First-principles data

## orthorhombic Mo$_{3}$AlGa$_{2}$Sb$_{3}$ (Fmm2, #42)
HISS results
calculated band gap: 0.00 eV

## rhombohedral Ir$_{3}$Ni (R$\bar{3}$m, #166)
GGA-PBEsol results
density of states within about 0.2 eV of the Fermi level: 1.256 states/eV per atom
mean Fermi velocity: 4.081 10⁵ m/s
spin polarisation near the Fermi level: -4.35 %
largest spin moment on one atom: 0.100 μB

## cubic La$_{3}$GaO (Pm$\bar{3}$m, #221), in the unit cell of La$_{3}$AlO
GGA-PBEsol results
density of states within about 0.2 eV of the Fermi level: 0.598 states/eV per atom

## cubic GaB$_{3}$N$_{4}$ (P$\bar{4}$3m, #215)
PET-OMAD-S (machine-learned potential) results
volume: 7.1 Å³/atom

## monoclinic BaMgTe$_{2}$ (Cm, #8)
r2SCAN meta-GGA results
mean electronic relative permittivity: 6.618
long-wavelength refractive index (mean over directions): 2.573

## tetragonal IrCu$_{8}$ (I4/mmm, #139)
OFR2 results
density of states within about 0.2 eV of the Fermi level: 0.461 states/eV per atom

## orthorhombic ordered Sn$_{0.5}$Ge$_{0.2}$Si$_{0.3}$ (Imm2, #44)
r2SCAN meta-GGA results
lowest optical phonon at the zone centre (negative if imaginary): 33.84 cm⁻¹

## rhombohedral La$_{2}$InFeO$_{6}$ (R$\bar{3}$, #148)
GGA-PBEsol results
remark: not the ground state; without LO-TO splitting
highest zone-center phonon: 632 cm-1

## trigonal V$_{6}$CN$_{5}$ (P$\bar{3}$m1, #164)
GGA-PBEsol results
elastic constant C33: 548.6 GPa
elastic constant C44: 215.0 GPa
Poisson's ratio (Hill average): 0.265
longitudinal speed of sound in a polycrystal: 9.673 km/s
transverse speed of sound in a polycrystal: 5.472 km/s
elastic Debye temperature: 887.8 K

## post-perovskite magnesium metagermanate (Cmcm, #63), +1% isotropic strain within the (010) plane
PET-MAD-S 1.6+D3(BJ) (machine-learned potential) results
volume: 9.2 Å³/atom
experimental value: unstrained MgGeO3 (C2/c): volume = 10.88 Å³/atom (293 K, diffraction)

## hexagonal K$_{2}$NaBi (P6$_{3}$/mmc, #194), -2% isotropic strain within the (0001) plane
r2SCAN+D3(BJ)-ATM results
energy relative to the unstrained cell: 3.888 meV/atom
mean in-plane stress, positive in tension: -0.843 GPa

## tetragonal silicon dioxide (I4$_{1}$/amd, #141)
r2SCAN+D3(BJ) results
volume: 8.5 Å³/atom
experimental value: SiO2 (P3221): volume = 12.57 Å³/atom (diffraction)